DFT results

When NiFe (alloy, Fm-3m) is measured, the saturation moment per atom is 1.64 μB (magnetic induction).
Q: What does GGA-PBE give for rhombohedral NiFe in #166?
A: The net magnetization is 1.54 μB/atom.

Task: estimate the HSE result for SrCaFeNbO6 in F-43m, cubic (remark: not the ground state).
Answer: net magnetization 0.50 μB/atom

In the lab, Co (Fm-3m) shows a saturation moment per atom of 1.753 μB (fcc, 0 K).
Q: What does GGA-PBEsol give for Co in Fm-3m?
A: The net magnetization is 1.62 μB/atom.

Task: estimate the HSEsol result for TiBiSc2O6 in R3.
Answer: net magnetization 0.10 μB/atom

Q: What does GGA-PBEsol give for tetragonal FeCoNiAl in #99 (+1.5% shear, axes [100] and [001])?
A: The net magnetization is 1.09 μB/atom.

Task: estimate the GGA-PBEsol result for orthorhombic FeGe$_{2}$ in #69 ((001) biaxial strain, ε = -1%).
Answer: net magnetization 0.00 μB/atom

Task: estimate the GGA-PBE result for tetragonal CaVS$_{3}$ in #99 (collinear AFM, moments changing sign from one (110) plane to the next).
Answer: net magnetization 0.00 μB/atom

Experiment gives PtMnSi (Pnma) a saturation moment per atom of 0.9667 μB (powder, in a saturating field, 1.8 K, SQUID magnetometry).
Task: estimate the GGA-PBEsol result for cubic PtMnSi in #216.
Answer: net magnetization 1.01 μB/atom

Q: What does LDA give for trigonal CrFeBi$_{2}$ in #164 (cell parameters taken from CrFeSb$_{2}$) (remark: doubtful: the run may have ended in a false, metastable or unconverged electronic or spin state)?
A: The net magnetization is 0.00 μB/atom.

Task: estimate the PBE+U result for tetragonal Zn$_{2}$TiMnO$_{6}$ in #123.
Answer: net magnetization 0.32 μB/atom

Task: estimate the r²SCAN result for NaVPO5 in C2/c (spins alternating (001) planes).
Answer: net magnetization 0.00 μB/atom

Task: estimate the GGA-PBEsol result for ZnNi2O4 in Imma.
Answer: net magnetization 0.12 μB/atom

Q: What does GGA-PBEsol give for trigonal CaMn$_{2}$As$_{2}$ in #164 ((0001) biaxial strain, ε = +2%)?
A: The net magnetization is 0.00 μB/atom.

Task: estimate the GGA-PBE result for orthorhombic Pb$_{2}$TiRuO$_{6}$ in #25 ((001) biaxial strain, ε = -0.8%).
Answer: net magnetization 0.08 μB/atom

Q: What does GGA-PBE give for orthorhombic TiTaNbCo$_{9}$ in #38 (-2% uniaxial strain parallel to [100]) (remark: doubtful: the cells may be in different spin or electronic states, so their differences needn't come from the stated change)?
A: The net magnetization is 0.00 μB/atom.

Task: estimate the PBE+U result for orthorhombic SrCaMn$_{4}$O$_{8}$ in #71.
Answer: net magnetization 0.00 μB/atom

Task: estimate the revPBE result for tetragonal FeCo$_{6}$Pt in #123.
Answer: net magnetization 1.60 μB/atom

Q: What does AM05 give for tetragonal VMnZn$_{6}$ in #123 ((001) biaxial strain, ε = -2.4%) (remark: doubtful)?
A: The net magnetization is 0.18 μB/atom.

In experiments on Fe0.75Pt0.25 (alloy, Fm-3m), the saturation moment per atom is 2.2 μB (magnetization).
Task: estimate the LDA result for L12 Fe$_{3}$Pt in #221.
Answer: net magnetization 2.07 μB/atom

Task: estimate the LDA result for rhombohedral NdOF in #166 (cell parameters taken from GdOF).
Answer: net magnetization 1.00 μB/atom

Task: estimate the GGA-PBEsol result for monoclinic Co$_{6}$PdNi in #6 ((001) biaxial strain, ε = -3%).
Answer: net magnetization 1.34 μB/atom

Q: What does PBE+U give for monoclinic CrNb$_{2}$O$_{7}$ in #8?
A: The net magnetization is 0.20 μB/atom.

Task: estimate the GGA-PBEsol result for Fe3CoNi in Fmm2 (-2.4% biaxial strain in the (100) plane).
Answer: net magnetization 1.95 μB/atom

Task: estimate the RPBE result for NaCrO2 in C2/m (at 8 GPa).
Answer: net magnetization 0.00 μB/atom